DFT results

When α-PbO2-type germania is calculated with r²SCAN+rVV10, the calculated least direct gap is 2.88 eV. In experiments on GeO2 (rutile, P42/mnm), the optical gap is 5.35 eV (direct-allowed transition).

When NaDyCl4 (P-1) is calculated with hybrid DFT (HSE06) (remark: 4f levels left out), the calculated least direct gap is 5.95 eV and the calculated band gap with spin-orbit coupling is 5.85 eV.

When silicon (Si) is calculated with HSE06+D3, the calculated least direct gap is 3.33 eV, the density is 2.38 g/cm³ and the energy above competing phases is 0 meV/atom. Measurements on Si (Fd-3m) find a smallest direct gap of 3.38 eV (298 K, approximate, transition at zone centre, electromodulation reflectance) and a density of 2.329 g/cm³ (diamond, 300 K).

When CaNb2O4 (Pbcm) is calculated with r²SCANh, the calculated least direct gap is 2.35 eV, the density is 5.52 g/cm³ and the energy above competing phases is -82 meV/atom.

When Ag2MgSiS4 (Pc) is calculated with r²SCANh, the calculated least direct gap is 3.26 eV, the calculated band gap with spin-orbit coupling is 3.13 eV, the density is 3.79 g/cm³ and the energy above competing phases is -1 meV/atom.

When NaMgPS4 (I-4) is calculated with HSEsol, the calculated least direct gap is 4.09 eV, the density is 1.94 g/cm³ and the energy above competing phases is 56 meV/atom.

We ran HSEsol on LiGaSi2Se6 (Cc) and found that its calculated least direct gap is 3.07 eV, its calculated band gap with spin-orbit coupling is 3.01 eV, its density is 4.02 g/cm³ and its energy above competing phases is 11 meV/atom.

When HfMoO4 (Cmmm) is calculated with hybrid DFT (HSE06), the calculated least direct gap is 1.15 eV.

When ScSbTe3 (R3m) is calculated with hybrid DFT (HSE06), the calculated least direct gap is 1.01 eV and the calculated band gap with spin-orbit coupling is 0.41 eV.

We ran hybrid DFT (HSE06) on Ti2SnO6 (P42/mnm) and found that its calculated least direct gap is 3.27 eV and its calculated band gap with spin-orbit coupling is 3.27 eV.

When magnesium orthotellurate (Mg3TeO6) (R-3) is calculated with hybrid DFT (HSE06), the calculated least direct gap is 5.34 eV.

We ran hybrid DFT (HSE06) on anticotunnite sodium sulphide and found that its calculated least direct gap is 3.21 eV.

When La3SbN2 (Pmmn) is calculated with hybrid DFT (HSE06), the calculated least direct gap is 0.18 eV.

We ran hybrid DFT (HSE06) on ullmannite-type BiIrSe and found that its calculated least direct gap is 1.62 eV.

We ran r²SCANh on Ra5Nb2O10 (Cmc21) and found that its calculated least direct gap is 3.84 eV, its calculated band gap with spin-orbit coupling is 3.70 eV, its density is 7.95 g/cm³ and its energy above competing phases is 0 meV/atom.

We ran hybrid DFT (HSE06) on KC2O2N5 (P-1) and found that its calculated least direct gap is 3.50 eV.

We ran hybrid DFT (HSE06) on CaLaMgTaO6 (P21) and found that its calculated least direct gap is 6.06 eV.

When Rb3TaO4 (Pnma) is calculated with hybrid DFT (HSE06), the calculated least direct gap is 5.05 eV, the calculated band gap with spin-orbit coupling is 5.01 eV, the density is 4.64 g/cm³ and the energy above competing phases is -102 meV/atom.

When Y3In2Ga3O12 garnet is calculated with r²SCANh, the calculated least direct gap is 4.43 eV, the density is 6.03 g/cm³ and the energy above competing phases is -10 meV/atom. When Y3In2Ga3O12 (Ia-3d) is measured, the band gap is 4.96 eV (powder, Cr3+-doped phosphor host).

We ran hybrid DFT (HSE06) on Zn3Ta2O8 (C2/c) and found that its calculated least direct gap is 5.40 eV, its calculated band gap with spin-orbit coupling is 5.40 eV, its density is 7.09 g/cm³ and its energy above competing phases is -14 meV/atom. Experimentally, Zn3Ta2O8 (C2/c) has a band gap of 4.5 eV (powder, UV-Vis diffuse reflectance).

When Pb3SnTe4 (P4/mmm) is calculated with hybrid DFT (HSE06), the calculated least direct gap is 0.67 eV.

When Bi4GeS7 (P-3m1) is calculated with HSE06+D3, the calculated least direct gap is 1.06 eV, the density is 6.60 g/cm³ and the energy above competing phases is 65 meV/atom.

We ran r²SCAN+U on SrV4O9 (P4/n) and found that its calculated least direct gap is 2.34 eV and its calculated band gap with spin-orbit coupling is 2.34 eV.

We ran hybrid DFT (HSE06) on SrGa2P2 (R-3m) and found that its calculated least direct gap is 0.98 eV, its density is 4.27 g/cm³ and its energy above competing phases is 11 meV/atom.

We ran hybrid DFT (HSE06) on ordered Ga0.5Al0.5Cl2 (P21/c) and found that its calculated least direct gap is 5.58 eV, its density is 2.15 g/cm³ and its energy above competing phases is -17 meV/atom.

When BaGa(BO3)F2 (P-62c) is calculated with hybrid DFT (HSE06), the calculated least direct gap is 7.49 eV.

When SrDy2O4 (Pnma) is calculated with r²SCAN0 (remark: 4f levels left out), the calculated least direct gap is 6.35 eV.

When SrPb2O3 (Pnma) is calculated with HSE06+D3, the calculated least direct gap is 2.61 eV, the calculated band gap with spin-orbit coupling is 2.51 eV, the density is 7.79 g/cm³ and the energy above competing phases is 19 meV/atom.

We ran hybrid DFT (HSE06) on CaSc2Te4 (P2/m) and found that its calculated least direct gap is 0.85 eV.

When gallium antimonate (GaSbO4) (Cmmm) is calculated with r²SCAN+U, the calculated least direct gap is 1.93 eV.

When Bi2TeS2 (R3m) is calculated with hybrid DFT (HSE06), the calculated least direct gap is 1.16 eV.

When chalcopyrite LiGaTe2 (I-42d) is calculated with hybrid DFT (HSE06), the calculated least direct gap is 2.57 eV. Measurements on it find a band gap of 2.31 eV (chalcopyrite).